Simulation summary

According to DFT-r2SCAN, SrNb3O6 (space group R3m) has a unit-cell edge length a of 12.10 Å, a c-axis lattice parameter of 2.832 Å, a ρ of 6.417 g/cm^3, an average nearest-neighbour interatomic distance of 2.120 Å and an average distance d_avg from Sr to the 8 nearest atoms of 2.625 Å.
At the DFT-r2SCAN level, an oxygen-for-nitrogen substitution in Ta₂CN (space group Pmma) (on 1 of 8 sublattice sites) shows a substitutional energy of -1.32 eV.
At the DFT (LDA) level, a sheet of Mo2SeTe3 (space group P21/m) (2 layers) shows an E_vac − E_VBM of 4.68 eV.
At the MACE-MPA-0 (machine-learned potential) level, Ru2Ni (space group P-3m1) shows a minimum optical phonon frequency ω_min at the Γ point (imaginary modes negative) of 101.5 cm-1.
According to DFT-PBEsol, the (001) surface of sulphur (S) (space group Pm-3m) (t_film = 15.2 Å) (remark: doubtful: the cells may differ in a second way, such as a distortion that only some of them made, so their differences needn't come from the stated change) has an average nearest-neighbour interatomic distance of 2.403 Å, a slab thickness d between the centres of the outermost atoms of 12.55 Å and a smallest interatomic separation of 2.339 Å.
At the HSE06@PBE level, ordered HfSe₀.₇₅S₁.₂₅ (space group Cm) shows a calculated band gap E_g of 1.41 eV.
At the HSE06@PBE level, a two-dimensional crystal of gallium(II) sulfide (GaS) (space group R-3m) (2-layer stack) shows an E_vac − E_VBM of 6.44 eV. Experimentally, GaS (P63/mmc) has an ionisation energy of 6.5 eV.
According to DFT-HSE06, the neutral germanium self-interstitial in zinc-blende Si₀.₅Ge₀.₅ (cell size N_atoms = 32) has a calculated widest band gap in the vicinity of the Fermi level of 0.655 eV and a calculated energy gap between occupied and unoccupied states of 0.655 eV. In experiments on Si0.5Ge0.5 (alloy, amorphous), the optical gap is 1.43 eV (film, hydrogenated a-Si,Ge:H, about 50 at.% Ge, magnetron sputtered, Tauc plot).
According to HSE06@PBE, a neutral missing oxygen atom (site 1 of 2) in Na₂BiNbO₆ (space group R3) (cell size N_atoms = 30) (remark: doubtful) has a calculated widest band gap in the vicinity of the Fermi level of 2.100 eV.
At the PET-OMat-S (machine-learned potential) level, a neutral missing aluminum atom (site 6 of 6) in Ta₂NbWAl₁₂ (space group Pmmm) (32-atom supercell, elemental reference states) shows an E_f of 1.93 eV.
According to DFT-PBEsol, a neutral hydrogen interstitial in MgCdZnO₃ (space group Cm) (in-plane strain: +1% biaxial, plane: (11-20), cell size: 24 atoms, μ_i = μ_i(pure element)) has an E_f of 1.12 eV.
According to r²SCAN0, the (001) surface of CoP2 (space group P21/c) (10.2 Å film) has a workfunction of 5.24 eV.
According to DFT-PBEsol, δ-zinc dichloride has an average volume per atom of 25.1 Å3/atom. Experiment gives ZnCl2 (P21/c) a volume of 25.33 Å³/atom (diffraction).
According to DFT-r2SCAN, the (11-20) surface of IrCuAl₄ (space group R-3m) (t_film = 6.2 Å) has a D(E) averaged from about 0.2 eV below to about 0.2 eV above E_F of 0.490 states/eV per atom.
According to PBE0@PBE, the (11-20) surface of ordered InP₀.₅As₀.₅ (space group P3m1) (t_film = 6.3 Å) has an E_vac − E_VBM of 6.05 eV.
According to DFT (LDA), CaCo₂P₂ (space group I4/mmm) has a D(E) averaged from about 0.4 eV below to about 0.4 eV above E_F of 0.693 states/eV per atom, a spin polarisation of the electronic states near the Fermi level of 1.42 % and a largest single-site spin moment (m_max) of 0.509 Bohr magnetons. In the lab, CaCo2P2 (I4/mmm) shows an ordered moment of 0.32 μB (collapsed tetragonal, powder, for Co, neutron diffraction).
According to HSE03, a nitrogen-for-oxygen substitution (site 2 of 2) in Sc₂ZnSnO₆ (space group R3) (16.7% N-doped) has a calculated energy gap between occupied and unoccupied states of 1.893 eV, a net spin magnetization integrated over the cell of 1 Bohr magnetons and a largest single-site spin moment (m_max) of 0.560 Bohr magnetons.
According to DFT-PBE, the (11-20) surface of Ni₂Cu₅ (space group R-3m) (t_film = 3.8 Å) has a D(E) averaged from about 0.2 eV below to about 0.2 eV above E_F of 0.678 states/eV per atom, a spin polarisation of the electronic states near the Fermi level of -45.94 % and a largest single-site spin moment (m_max) of 0.608 Bohr magnetons.
At the DFT (LDA) level, a (10-10) film of GaAs (about 10 Å thick, with Sb for the outermost As) shows an E_vac − E_VBM of 4.34 eV.
According to DFT-PBEsol, a two-dimensional crystal of ordered FeSe₀.₇₅S₀.₂₅ (remark: doubtful) has an average nearest-neighbour interatomic distance of 2.189 Å, a thickness t measured between outermost atomic centres of 2.767 Å, a unit-cell edge length a of 5.097 Å, an average distance d_avg from S to the 4 nearest atoms of 2.134 Å and an average distance d_avg from Se to the 4 nearest atoms of 2.279 Å.
According to CHGNet 0.3.0 (machine-learned potential), the (11-20) surface of PdAu (space group R-3m) (8.6 Å film) has a surface energy σ of 0.81 J/m2.
According to PBE+D3(BJ), ordered CdBr₀.₅Cl₁.₅ (space group Fmm2) has an effective mass of electrons of 0.36 m₀.
According to PET-OMat-S (machine-learned potential), the (010) surface of ordered Zr₀.₅Ti₀.₅Si (space group Pmc2₁) (t_film = 5.1 Å) has a surface energy σ of 2.12 J/m2.
According to DFT-PBE, the (11-20) surface of MgInAlO4 (space group R3m) (6.6 Å film) has an E_vac − E_VBM of 5.99 eV.